Crystal, Space group, Functional, Remark, Result, lab value
La1 N3 Yb2, P6₃/mmc, DFT-r2SCAN, -, mass density 9.78 g/cm3; energy above the lowest-energy combination of other phases 51 meV/atom; energy of cohesion 5.23 eV per atom; D(EF) 0.26 per eV per atom, -
Nb1 O6 V2, P2₁, r2SCAN+U, the magnetic order is undecided, highest magnetic moment on any atom 1.45 Bohr magnetons; saturation magnetisation μ_0M_s 0.00 T; energy of the lowest non-ferromagnetic order relative to the ferromagnetic state 0.0 meV per magnetic atom, -
SrLa2Fe2O7, I4mm, r2SCAN+U, -, magnetic moment 0.00 μ_B/atom, -
Ba1 Ca1 Si1, Pnma, SCAN, -, formation energy from the elements -0.50 eV per atom, -
Bi1 Ga1 S3, Ama2, "the learned potential PET-MAD, at its own relaxed structure and not DFT's", -, MLIP-relaxed volume 23.59 Å^3/atom; formation energy from a machine learning potential at its own optimized geometries -0.593 eV per atom; MLIP energy above competing phases (MLIP-relaxed structures) 28 meV/atom, -
Mo5 O24 Ti3 Y2, P1, r2SCAN+rVV10, -, formation energy from the elements -2.69 eV per atom, -
Co1 Zn1 Zr3, Cmcm, DFT-r2SCAN, -, atomic volume 18.6 Å^3/atom, -
B2 V1 W1, I4₁md, DFT-r2SCAN, -, shear modulus 241 GPa; Young modulus 580 GPa, -
B2 Mo1 O6, C2, AFQMC on cohesion (against r2SCAN), -, change in cohesive energy on going from DFT to auxiliary-field QMC -0.05 eV per atom, -
Fe1 Ga1 O3, Cm, r2SCAN+U, -, highest magnetic moment on any atom 4.00 Bohr magnetons; saturation magnetisation μ_0M_s 0.00 T; energy of the lowest non-ferromagnetic order relative to the ferromagnetic state -134 meV per magnetic atom, "Fe1 Ga1 O3 (Pc2_1n, Pna21): ordered moment = 4.5 μB (for Fe, Fe2 site); Fe1 Ga1 O3 (orthorhombic Pc2_1n, Pna21): saturation moment per atom = 0.09 μB (ceramic, 5 K, vibrating sample magnetometry)"
Li14 Mg1 N6 Ni3, P31m, DFT-r2SCAN, -, bulk modulus 61 GPa, -
Ruddlesden-Popper Ba₃Zr₂S₇, P4₂/mnm, an optimally tuned hybrid (PBE-based), -, tuned short-range exact-exchange mixing parameter 28.3 %; spread of the Wannier function used for tuning 2.69 Å², -